First-principles data

At the PBEsol level, niobium monophosphide (No. 194) shows a mass per unit volume of 6.534 g/cm^3, an average nearest-neighbor distance of 2.515 angstrom, an a of 3.401 angstrom, a unit-cell edge length c of 6.286 angstrom and a mean P-site bond distance (CN = 6) of 2.515 angstrom. Measurements on NbP (tetragonal, I41md) find a density of 6.5 g/cm³ (298 K).
At the PBE level, LaTiNO2 (No. 51) (external pressure of 5 GPa) shows a m_e* of 0.46 m_e.
At the MACE-MPA-0 (machine-learned potential) level, ordered GaP0.75As0.25 (No. 38) (remark: without LO-TO splitting) shows an ω_max(Γ) of 346 1/cm.
At the PBE level, a sheet of ordered WS1.5Se0.5 (strained +2% along both in-plane axes) shows an average nearest-neighbor distance of 2.452 angstrom, a distance between the outermost atomic planes of 3.257 angstrom, a shortest W–X distance (X in the first shell) of 2.425 angstrom and a longest W–neighbour distance in the first coordination sphere of 2.561 angstrom.
At the r2SCAN level, a sheet of aurous bromide (strained +1% along both in-plane axes) (remark: without LO-TO splitting) shows an ω_max(Γ) of 241 1/cm.
At the PBE+D3(BJ) level, Sn4C3Ge (No. 215) shows a bulk modulus B_0 of 89 GPa.
According to PBEsol, ordered Fe3Ge0.5Si0.5 (No. 123) (-2% (001) biaxial strain) has a net magnetization of 1.52 Bohr magnetons per atom.
At the HSE06@PBE level, MgZn2O3 (No. 36) (sheared by +3% between the [010] and [100] axes) shows a calculated E_g (direct) of 3.558 eV. Experimentally, MgZn2O3 (alloy, P63mc) has a band gap of 3.99 eV (film, optical transmission).
According to r2SCAN+D3(BJ), LaIn3 (Pm-3m) has a volume of 26.6 Å3/atom.
At the MACE-MPA-0 (machine-learned potential) level, Ti3VO6 (No. 146) (+2.25% axial strain in the [11-20] direction) shows a volume of 10.7 Å3/atom.
According to MACE-MPA-0 (machine-learned potential), BaCaNb2O6 (No. 123) has a bulk modulus B_0 of 170 GPa.
According to PBEsol, CaCdS2O8 (No. 38) (+1.2% axial strain in the [100] direction) has a calculated band gap of 3.41 eV.
At the GW (G0W0 from PBE) level, ordered Ga0.5Al0.5N (No. 156) (-1.6% (11-20) biaxial strain) shows a calculated E_g (direct) of 4.035 eV.
At the PBEsol level, Sc2TaVAl2As2 (No. 6) (external pressure of 6 GPa) shows an a of 5.150 angstrom, a lattice parameter b of 3.717 angstrom, a unit-cell edge length c of 6.662 angstrom, a mass per unit volume of 6.845 g/cm^3, an average nearest-neighbor distance of 2.547 angstrom and a shortest V–X distance (X in the first shell) of 2.576 angstrom.
At the PBEsol level, RhCo (No. 166) (+1.6% axial strain in the [0001] direction) shows a net magnetization of 1.08 Bohr magnetons per atom.
At the r2SCAN level, Ba3ZrSn2O9 (No. 164) shows an elastic stiffness coefficient c33 of 292.0 GPa and an elastic stiffness coefficient c44 of 101.5 GPa.
According to PBE, Cd2Zn5STe6 (No. 160) has a heat of formation of -0.45 eV per atom.
At the PBEsol level, MgAg2 (No. 63) shows a volume of 17.2 Å3/atom.
At the RPBE level, AlSbNP (P3m1) shows an average DOS within approximately ±0.2 eV of the Fermi level of 0.147 states/eV per atom.
According to LDA, Zr4C3N (Pm-3m) has an average DOS within approximately ±0.2 eV of the Fermi level of 0.199 states/eV per atom.
At the r2SCAN level, GdLaPd4 (No. 216) (remark: doubtful: it includes the strain energy of another functional's geometry) shows a heat of formation of -0.79 eV per atom.
According to rev-vdW-DF2, WMo2ReS8 (No. 25) (+2.4% axial strain in the [010] direction) has an average DOS within approximately ±0.4 eV of the Fermi level of 0.235 states/eV per atom, an E_strain of 1.102 meV per atom and a uniaxial stress (tension positive) of 0.984 GPa.
At the PBEsol level, ordered Sn0.0625Si0.9375 (No. 38) shows a heat of formation of 0.04 eV per atom.
At the PBE+D3(BJ) level, NaAg4Bi2 (R-3m) shows an average DOS within approximately ±0.2 eV of the Fermi level of 0.284 states/eV per atom.